According to r2SCAN+D3(BJ), the (100) surface of Mg3RuC4 (space group Immm) (3.4 Å film) has a calculated band-gap energy of 0.0 eV. According to PBEsol, ZrAl3-type Pd3Tl (space group I4/mmm) has a density of states N(E) averaged over approximately E_F ± 0.4 eV of 0.447 states/eV per atom. At the PBEsol level, the neutral point defect Li_{Hg} in CsCl-type LiHg (Hg-rich case, periodic cell with 32 atoms) shows an E_form of 1.3 eV. According to GFN1-xTB (tight binding), a neutral S-on-Mo antisite in TiMoS2Se2 (space group P-6m2) (24-atom cell) has a density of states N(E) averaged over approximately E_F ± 0.4 eV of 0.737 states/eV per atom. At the rSCAN level, Al1 As3 Ga3 Sb1(010) surface (space group Cm) (film thickness 4.1 Å) shows a CBM depth below vacuum of 3.7 eV. According to PBEsol, the (010) surface of SnSiGe2 (space group Fmm2) (14.8 Å film, hydrogen-capped) has a CBM depth below vacuum of 4.1 eV. According to HSE06@PBE, Ba1 H1 Si1 Tl1 (space group P3m1) (remark: doubtful: the step to a band edge, which was taken from another method's bands, may not hold here) has a calculated minimum direct energy gap of 0.479 eV. According to PBE+D3(BJ), S2 Se1 Te1 V2 (space group P3m1) has a density of states N(E) averaged over approximately E_F ± 0.4 eV of 0.590 states/eV per atom, a DOS spin polarization near E_F of -23.58 % and a maximum local spin moment of 0.770 Bohr magnetons. According to PBE, BaFe2PAs (space group I4mm) has a volume per atom of 19 Å3/atom. At the PBE+D3(BJ) level, a 2D sheet of As2 Br1 Hf2 I1 (space group Pmm2) (2-layer) shows a cleavage energy of 0.3 J/m^2. At the rev-vdW-DF2 level, a neutral W vacancy (site 1 of 2) in WTe2 (space group Pmn21) (24-atom cell, Te-rich) (remark: doubtful: it includes the strain energy of another functional's geometry) shows an E_form of 1.3 eV. According to PBE, FeSi-type RuGe(001) surface (film thickness 7.2 Å) has a surface energy σ of 1.6 J/m^2. At the PET-OMat-S (machine-learned potential) level, Pb6 S1 Se5 (space group C2/m) shows a Voigt–Reuss–Hill shear modulus of 23.06 GPa, a Hill-averaged Young's modulus of 59.05 GPa and a ν_VRH of 0.281. According to r2SCAN+D3(BJ), rhombohedral BiI3 (space group R-3) has a volume per atom of 44 Å3/atom. In experiments on BiI3 (R-3), the volume is 42.23 Å³/atom (diffraction). At the r²SCAN level, the point defect Cl_{O} in tetragonal scheelite BiVO4 (doped with 3.12% chlorine) shows a calculated widest band gap in the vicinity of the Fermi level of 1.344 eV and a calculated energy of the lowest unoccupied state relative to the highest occupied state of 0.949 eV. According to PBEsol, Cd substituting for Al in a sheet of MgAl2H8 (1 in 8) (remark: doubtful) has an ionization energy of 7.2 eV. At the PBEsol level, Cs2 I3 Rb1(110) surface (space group I4/mmm) (film thickness 11.3 Å) shows a calculated minimum direct energy gap of 3.913 eV. According to PBEsol, the neutral point defect C_{i} in C1 N5 Zr6 (space group P-3m1) (36-atom supercell, elemental reference states) has an E_form of 4.2 eV. According to r²SCAN, Bi2 Nb3 Ti3(10-10) surface (space group R32) (film thickness 10.8 Å) has a workfunction of 3.7 eV. At the PBE0@PBE level, Cd1 Se3 Zn2(010) surface (space group Imm2) (film thickness 18.7 Å) shows an ionization energy of 6.7 eV. At the revPBE level, Hf1 O2(100) surface (space group P42/nmc) (film thickness 9.0 Å) shows a CBM depth below vacuum of 1.5 eV. As measured, Hf1 O2 (phase not stated) has an electron affinity of 2.7 eV. According to PBEsol, a (100)-oriented film of Ta1 W1 (~8 Å thick, outermost Ta replaced by Mo) has a workfunction of 4.1 eV. According to HSE06, P2 Te3(010) surface (space group Pnma) (film thickness 3.8 Å) has a CBM depth below vacuum of 3.5 eV. According to r²SCAN, the neutral point defect H_{i} in Al1 As1 B1 N1 (space group Cm) (biaxially strained by -1.5% in the (10-10) plane (ordered-cell indices), supercell of 36 atoms) has a calculated widest band gap in the vicinity of the Fermi level of 0.733 eV and a calculated energy of the lowest unoccupied state relative to the highest occupied state of 0.000 eV.